monoclinic InAlSe2 (space group Cm); PET-OMAD-S (machine-learned potential) (remark: without LO-TO splitting); top optical phonon 339 cm⁻¹
monoclinic AlPd5 (space group C2/m); HISS (remark: without LO-TO splitting); top optical phonon 239 cm⁻¹
rhombohedral Zn3CaSeTe3 (space group R3m), at 4 GPa; r2SCAN meta-GGA (remark: without LO-TO splitting); top optical phonon 259 cm⁻¹
rhombohedral Al5As4Sb (space group R3m); PET-MAD-S 1.6 (machine-learned potential) (remark: without LO-TO splitting); top optical phonon 384 cm⁻¹
InN, +3% shear strain between [1-100] and [0001]; DFT-LDA (remark: without LO-TO splitting); top optical phonon 579 cm⁻¹ [experiment: InN (F-43m): highest zone-centre phonon = 457 cm⁻¹ (film, Raman scattering)]
tetragonal Sr2OPo (space group P4/nmm); PET-MAD-S 1.6 (machine-learned potential) (remark: without LO-TO splitting); top optical phonon 392 cm⁻¹
MgSc2Pd3 (space group P4/mmm), +3.6% uniaxial strain along [110]; DFT (PBEsol) (remark: without LO-TO splitting); top optical phonon 289 cm⁻¹
rock-salt YN (space group Fm-3m), +1.2% shear strain between [001] and [110]; DFT (PBEsol) (remark: without LO-TO splitting); top optical phonon 196 cm⁻¹
cubic AlPt3 (space group Fm-3m), on the lattice of Cu3Al; optPBE-vdW (remark: without LO-TO splitting); top optical phonon 326 cm⁻¹
monoclinic V3NbTa (space group Cm), at 6 GPa; r2SCAN meta-GGA (remark: without LO-TO splitting); top optical phonon 238 cm⁻¹
PtIn4 (space group Pm-3m); PET-OMat-S (machine-learned potential) (remark: without LO-TO splitting); top optical phonon 220 cm⁻¹
β1-AlCu3; HSE06 hybrid DFT (remark: without LO-TO splitting); top optical phonon 281 cm⁻¹
trigonal PbTl2Cl6 (space group P-3m1); PET-OMat-S (machine-learned potential) (remark: without LO-TO splitting); top optical phonon 249 cm⁻¹
La3AuGa2 (space group P4/mmm), -2.25% biaxial strain in the (001) plane, other dimensions held; HSE06 hybrid DFT (remark: without LO-TO splitting); top optical phonon 139 cm⁻¹
orthorhombic SiC (space group Imm2), at 4 GPa; PET-MAD-S 1.6 (machine-learned potential) (remark: without LO-TO splitting); top optical phonon 909 cm⁻¹ [experiment: SiC (3-layer polytype, F-43m) at ambient pressure: highest zone-centre phonon = 795 cm⁻¹ (Raman)]
tetragonal GaIr2Mn (space group P4/mmm); r2SCAN meta-GGA (remark: without LO-TO splitting); top optical phonon 263 cm⁻¹
GaAl3As2PSb (space group Pm); r2SCAN meta-GGA (remark: without LO-TO splitting); top optical phonon 409 cm⁻¹
hexagonal ZnTi3C (space group P63/mmc); DFT (PBEsol) (remark: without LO-TO splitting); top optical phonon 752 cm⁻¹
tetragonal ZnCoRhTa (space group I-4m2), at 10 GPa; r2SCAN meta-GGA (remark: without LO-TO splitting); top optical phonon 250 cm⁻¹
monoclinic PdKNa2Cl5F (space group Cm); r2SCAN meta-GGA (remark: without LO-TO splitting); top optical phonon 441 cm⁻¹
full-Heusler AuBa2Sb; DFT (PBEsol) (remark: without LO-TO splitting); top optical phonon 103 cm⁻¹
InAl4P3As2 (space group Imm2); GFN1-xTB (tight binding) (remark: without LO-TO splitting); top optical phonon 412 cm⁻¹
TiAs2O6F2 (space group P-3); SevenNet-0+D3(BJ) (machine-learned potential) (remark: without LO-TO splitting); top optical phonon 895 cm⁻¹
monoclinic NbTaAs4 (space group Cm), +1.5% uniaxial strain along [001]; r2SCAN meta-GGA (remark: without LO-TO splitting); top optical phonon 279 cm⁻¹